## CoNi2Si3P6 [C2]
PBEsol results
calculated band-gap energy: 0.00 eV

## Cu2ZnSiSe2Te2 [Fmm2]
HISS results
effective mass of electrons: 0.25 m0

## ScSnO2 [R-3m]
HSE06 results
density of electronic states g(E) within roughly 0.2 eV on either side of the Fermi level: 0.106 states/eV per atom

## Na2NiZnO4 [P2/m], ε_[100] = -1.2%, uniaxial
HISS results
volume per atom: 9.8 Å³/atom

## Rh3CuGa2 [P-3m1]
vdW-DF2 results
density of electronic states g(E) within roughly 0.2 eV on either side of the Fermi level: 0.481 states/eV per atom

## PtNi2Si3 [P4/mmm]
r2SCAN results
density of electronic states g(E) within roughly 0.2 eV on either side of the Fermi level: 0.223 states/eV per atom

## Sc2In3Ga3N8 [P3m1]
HSE06 results
remark: without LO-TO splitting
maximum zone-center phonon frequency (no LO-TO splitting): 720 cm^-1

## Cs2AgBiBr6 [Fm-3m], at 1 gigapascals
PBEsol results
effective mass of electrons: 0.28 m0

## monoclinic NiP2 [C2/c]
HSEsol results
calculated minimum direct energy gap: 1.473 eV
experimental value: optical gap 0.73 eV (300 K, direct)

## ZrPt2Ag [P4/mmm]
r2SCAN results
calculated band-gap energy: 0.00 eV

## TaPtGa [F-43m], +2% [110] uniaxial strain, lateral dimensions fixed
PBEsol results
calculated band-gap energy: 0.90 eV

## Y2PtCu [Fm-3m]
r2SCAN results
elastic stiffness constant C44: 37.95 GPa
Poisson's ratio from the Hill-averaged bulk and shear moduli: 0.329
polycrystalline P-wave velocity: 4.153 km s⁻¹
aggregate shear-wave velocity V_S: 2.098 km s⁻¹
θ_D from elastic constants: 254.1 K

## Ca2HfSnO6 [C2/m]
r2SCAN results
effective mass of electrons: 0.55 m0

## NaLuPoTe [R-3m], 2 + 2 superlattice
r2SCAN+D3(BJ)-ATM+SOC results
heat of formation: -1.30 eV/atom

## Li4TiSnN4 [C2/m]
PBEsol results
ε_∞ (isotropic average): 8.589
isotropically averaged refractive index n(λ → ∞): 2.931

## Ir5ZnAl4 [P4/mmm]
PBEsol results
electrical resistivity at 300 K: 2.8 μΩ cm

## MoIr3 [P63/mmc]
optB86b-vdW results
density of electronic states g(E) within roughly 0.4 eV on either side of the Fermi level: 0.662 states/eV per atom

## SrCaBr2 [R-3m]
r2SCAN results
volume per atom: 40.6 Å³/atom

## PtTe5 [P2/m], sheared by +2.25% between the [010] and [100] axes
r2SCAN+SOC results
density of electronic states g(E) within roughly 0.2 eV on either side of the Fermi level: 0.232 states/eV per atom
strain energy per atom: 1.559 meV/atom
shear component of the stress tensor: 0.732 GPa

## Cs2CdS2 [Ibam]
MACE-MPA-0 (machine-learned potential) results
heat of formation: -1.00 eV/atom

## KGaO2 [I-42d]
PBEsol results
heat of formation: -1.90 eV/atom

## Cd3SeTe2 [P-3m1]
PBEsol results
D_calc: 7.323 g/cm³
mean distance to the closest neighbouring atom: 2.913 Å
unit-cell edge length a: 4.133 Å
cell parameter along the c axis: 10.29 Å
mean distance between the Cd site and its first-shell neighbors: 2.929 Å

## hcp Fe [P63/mmc], under biaxial strain of +1.5% in the (11-20) plane
HSE06 results
volume per atom: 9.8 Å³/atom
experimental value: unstrained Fe (Im-3m): volume 11.70 Å³/atom (8 K, diffraction)

## TiPdPtIn [F-43m]
BEEF-vdW results
density of electronic states g(E) within roughly 0.2 eV on either side of the Fermi level: 0.867 states/eV per atom
Fermi-surface average of v_F: 2.983 10⁵ m/s

## ScNi4Au [F-43m], ε_[111] = +3.6%, uniaxial
PBEsol results
volume per atom: 12.9 Å³/atom

## LiYOS [P4/nmm]
mTASK results
calculated minimum direct energy gap: 4.995 eV

## Co3Ag2Cu3 [P3m1]
HSE06 results
heat of formation: 0.09 eV/atom

## Ag2NaIrH6 [Fm-3m]
AK13 results
ε_∞ (isotropic average): 4.343
isotropically averaged refractive index n(λ → ∞): 2.084
Δn (n_e − n_o): 0.000

## Cu2CdGeS4 [I-42m]
HSE06 results
calculated minimum direct energy gap: 1.600 eV
experimental value: Cu2CdGeS4 (orthorhombic, Pmn21): band gap 2.05 eV

## WNbGeSi3 [Cm]
PBEsol results
polycrystalline P-wave velocity: 6.967 km s⁻¹
aggregate shear-wave velocity V_S: 4.339 km s⁻¹
θ_D from elastic constants: 587.0 K

## Cr6AlGaN2 [Fm-3m]
PBEsol results
volume per atom: 10.8 Å³/atom

## Ag3VTe4 [P-43m], +1% biaxial strain in the (110) plane
HISS results
volume per atom: 34.9 Å³/atom